cubic NbRuBa2O6 [Fm-3m, no. 225] by GGA-PBEsol -> net magnetization 0.09 μB/atom
MgCu3O4 [P3m1] by PW91 (remark: doubtful) -> net magnetization 0.00 μB/atom
orthorhombic Pt2CoMn [Pmmm, no. 47] by GGA-PBEsol -> net magnetization 0.00 μB/atom
monoclinic Ti3MnNaO8 [Cm, no. 8] by PBE+U -> net magnetization 0.31 μB/atom
trigonal NbMnP2 [P-3m1, no. 164] by GGA-PBEsol -> net magnetization 0.49 μB/atom
full-Heusler SnCo2Ti, under 1.5 GPa pressure by GGA-PBE -> net magnetization 0.50 μB/atom [expt.: SnCo2Ti (Fm-3m) at ambient pressure: saturation moment per atom 0.5275 μB]
orthorhombic In4AuEu [Cmcm, no. 63] by PBE+U -> net magnetization 1.18 μB/atom
cubic NiCuRb2F6 [Fm-3m, no. 225] by r²SCAN -> net magnetization 0.10 μB/atom
cubic CdFe5O8 [F-43m, no. 216], under 3 GPa pressure by GGA-PBE -> net magnetization 1.00 μB/atom
orthorhombic V2CuAgO6 [Cmcm, no. 63] by PBE+U -> net magnetization 0.00 μB/atom
VPt2Se4Te2 [C2/m] by LDA -> net magnetization 0.17 μB/atom
Pb2CoWO6 [C2/m] by r²SCAN -> net magnetization 0.00 μB/atom
orthorhombic Ni2Mn3O7 [Cmcm, no. 63] by r²SCAN -> net magnetization 1.31 μB/atom
hexagonal CuCo5 [P-62m, no. 189], uniaxial strain ε = +3.6% along [1-100] by vdW-DF2 -> net magnetization 1.34 μB/atom
monoclinic Cu2As2O7 [C2/m, no. 12] by GGA-PBE -> net magnetization 0.17 μB/atom
orthorhombic GaPdGd [Pbcm, no. 57] by PBE+U -> net magnetization 2.45 μB/atom
Sr2RuNbO6 [I4/m], -0.5% biaxial strain in the (001) plane by GGA-PBEsol -> net magnetization 0.10 μB/atom
tetragonal VNbO4 [I41md, no. 109], lattice fixed to that of TiVO4 by GGA-PBEsol -> net magnetization 0.33 μB/atom
L11 CuNi, biaxially strained by -2% in the (0001) plane by LDA (remark: doubtful) -> net magnetization 0.00 μB/atom
CrBr3, freestanding sheet by HSEsol -> net magnetization 0.75 μB/atom
BaVO2S [Pmm2] by GGA-PBE -> net magnetization 0.19 μB/atom
hexagonal TaMnN2 [P-6m2, no. 187] by GGA-PBE (remark: not the ground state) -> net magnetization 0.57 μB/atom
CaPbRu2O6 [I-42m], on the lattice of SrPbRu2O6 by GGA-PBE -> net magnetization 0.35 μB/atom
trigonal PdCo [P3m1, no. 156], uniaxial strain ε = -1.2% along [0001] by GGA-PBE -> net magnetization 1.09 μB/atom [expt.: unstrained PdCo (alloy, Fm-3m): saturation moment per atom 1.165 μB (magnetic induction)]
L11 CoPt [R-3m, no. 166] by optB88-vdW -> net magnetization 1.08 μB/atom [expt.: CoPt (tetragonal, P4/mmm): saturation moment per atom 1.18 μB (low temperature)]
orthorhombic Fe2Mn [Fmmm, no. 69], +4.5% shear deformation between [001] and [100] by GGA-PBEsol -> net magnetization 1.71 μB/atom
TiPtAl2 [Fm-3m] by LDA -> net magnetization 0.48 μB/atom
orthorhombic Cd2Ni3Co3N2 [Pmmm, no. 47], uniaxial strain ε = +3% along [100] by GGA-PBE -> net magnetization 0.38 μB/atom
tetragonal CaMnAsBi [I4/mmm, no. 139] by GGA-PBE -> net magnetization 0.00 μB/atom
monoclinic MnMgTe2 [Cm, no. 8], uniaxial strain ε = +2.25% along [001] by GGA-PBEsol -> net magnetization 0.00 μB/atom
Heusler MnPd2Sb [Fm-3m], -0.8% uniaxial strain along [001] by GGA-PBEsol -> net magnetization 1.06 μB/atom [expt.: unstrained MnPd2Sb (L2_1 Heusler, Fm-3m): saturation moment per atom 1.1 μB]
VO2 [I4/mmm] by GGA-PBE -> net magnetization 0.32 μB/atom